DFT results

Formula, Space group, System, Functional, Remark, Result, experiment
Au2HgSiSTe3, "Cm, no. 8", -, PBEsol, doubtful: the gap is so narrow that the bands may be crossed or inverted, computed minimum direct band gap 0.165 eV, -
bismuth orthoniobate (BiNbO4), "I41/amd, no. 141", -, HSE06, -, computed minimum direct band gap 4.417 eV; orientationally averaged effective hole mass (harmonic average) 0.612 m0, "BiNbO4 (P-1): optical gap 3.36 eV (at an unstated temperature, by diffuse reflectance, on a polycrystal)"
Ge6Si5C3, "Cm, no. 8", under 2 GPa, PBEsol, -, volume 16.3 Å³ per atom, -
Pt3Ge, "Imma, no. 74", -, SOGGA11, "doubtful: the average over energy may be far from the value at the Fermi level itself, and can even change the other way", N(E) within ~0.4 eV of EF 0.322 states/eV per atom, -
Ir4Cu5Al3, "P3m1, no. 156", -, r2SCAN, -, N(E) within ~0.4 eV of EF 0.504 states/eV per atom, -
Na2Zn2AsP, "P-4m2, no. 115", -, SCAN0, -, volume 19.2 Å³ per atom, -
CaZn, Pm-3m, -, optB88-vdW, -, volume 23.0 Å³ per atom, -
Nd3FeSn, "Pm-3m, no. 221", -, PBEsol, doubtful, formation energy per atom -0.39 eV/atom, -
CoPS, P213, -, PET-OMAD-S (machine-learned potential), -, modulus of rigidity (Hill average) 113.7 GPa; Hill-averaged Young's modulus 275.8 GPa; elastic stiffness c11 360.8 GPa; elastic stiffness c12 59.38 GPa; elastic stiffness c44 94.07 GPa; Poisson's ratio (Voigt–Reuss–Hill average) 0.212, -
Ti2Sn, "P63/mmc, no. 194", -, AM05, doubtful: it includes the strain energy of another functional's geometry, formation energy per atom -0.40 eV/atom, -
W4Ta3ReSn4, Amm2, -, PBEsol, -, formation energy per atom 0.04 eV/atom, -
ordered Co2Si0.5Ge0.5, "Pmn21, no. 31", -, PBEsol, -, N(E) within ~0.4 eV of EF 1.081 states/eV per atom; degree of spin polarisation around EF -8.24 %; maximum atom-resolved spin moment 0.373 Bohr magnetons, -
FeMn2Te4, "C2/m, no. 12", -, PBEsol+DMFT, -, maximum long-time d-shell magnetic moment in the paramagnetic phase 3.218 Bohr magnetons; maximum instantaneous local moment of a d shell 3.430 Bohr magnetons, -
Sc2S2Se, "R-3m, no. 166", -, r2SCAN+D3(BJ), -, computed minimum direct band gap 2.561 eV, -
TiTa5Ge3, "R3, no. 146", "biaxial ε∥ = +1.6%, (0001) plane", HSE06, -, computed bandgap 0.00 eV, -
V4NO, "I41md, no. 109", -, PBEsol, -, formation energy per atom -1.17 eV/atom, -
InAl2Sb3, Imm2, +2.25% shear strain between [010] and [100], LDA, without LO-TO splitting, highest-frequency Γ mode without LO–TO splitting 316 cm⁻¹, -
OsSe2Br12, C2/m, -, optB88-vdW, -, maximum atom-resolved spin moment 1.161 Bohr magnetons, -
Mn2Ga2AlIn, "Pmm2, no. 25", "0% unlike-species pairs, Pmm2 ordering", PET-OMat-S (machine-learned potential), -, volume 17.3 Å³ per atom, -
C4H6As10, P21/c, at 2 GPa, HSE06+D3(BJ), -, computed bandgap 0.24 eV, -
chalcostibite copper antimony disulphide, -, -, HSE06, -, largest S–ligand distance in the first coordination shell 2.427 angstrom, -
AgTiTe2, "Cm, no. 8", -, LDA, -, N(E) within ~0.4 eV of EF 0.754 states/eV per atom, -
Ti5Mn4Cu, "P4/mmm, no. 123", -, SOGGA, -, computed bandgap 0.00 eV, -
HfGaB4, "Immm, no. 71", -, LDA (VWN), -, N(E) within ~0.2 eV of EF 0.193 states/eV per atom, -